DFT results

r²SCAN+rVV10 gives tetragonal Ra2TeF2 (I4/mmm, #139) a theoretical density of 7.17 g/cm^3, an energy relative to competing phases of -30 meV/atom and a cohesive energy (E_coh) of 4.82 eV atom⁻¹.
VASP (PBEsol) gives GaP, doped with 10^17.5 cm⁻³ Zn and 10^17.3 cm⁻³ S, grown at 1000 °C with anion share 0 (remark: in holes, at the solubility limit) a log10 of the doping limit in cm⁻³ of 19.87.
r2SCAN gives Ca2HgBr6 (R-3) a highest hole effective mass in any crystal direction of 8.28 m_e, an energy separation between the highest and second-highest valence bands at the VBM k-point of 0.23 eV, a closest approach in energy of the next band to the lowest conduction band in the vicinity of the CBM of 3.10 eV, a minimum splitting between the top two valence bands near the VBM of 0.00 eV, an abs(Ec↑ − Ec↓) of 0.00 eV and a splitting between the spin-up and spin-down valence band maxima of 0.00 eV.
r²SCAN+rVV10 predicts that hexagonal RaAuBi(11-20) (P-6m2, #187) has a work function Φ of 3.22 eV.
Our DFT code (PBE) predicts that Pt(100)|NiO|NiO|MgO at +2% strain has a surface work function of 3.27 eV, an energy of ordering (ΔE_order) of 139 meV, a stress in the film of -5.99 N/m and a work of separation of 1.40 J/m^2.
LDA predicts that ThIr3B2 (P6/mmm) has a volume per atom of 13.5 Å³ per atom. Experiment gives it a volume of 13.84 Å³/atom (diffraction).
r2SCAN gives tetragonal CaRh2Si2(103) (I4/mmm, #139) an E_surf of 1.44 J/m^2.
r2SCAN predicts that delafossite AuAlO2(01-15) (R-3m, #166) has an E_surf of 1.30 J/m^2.
r2SCAN predicts that WIr2 (C2/m) has a volume per atom of 14.6 Å³ per atom.
r2SCAN predicts that D023 zirconium trialuminide(114) (I4/mmm, #139) has a work function Φ of 4.26 eV. As measured, ZrAl3 (phase not stated) has a work function of 3.31 eV (1400 K, approximate).
PBE predicts that tetragonal Li2BN2(103) (I4/mmm, #139) has an E_surf of 0.06 J/m^2.
r²SCAN+rVV10 gives PbBrF (P4/nmm) a theoretical density of 7.74 g/cm^3, an energy relative to competing phases of -44 meV/atom and a cohesive energy (E_coh) of 3.71 eV atom⁻¹.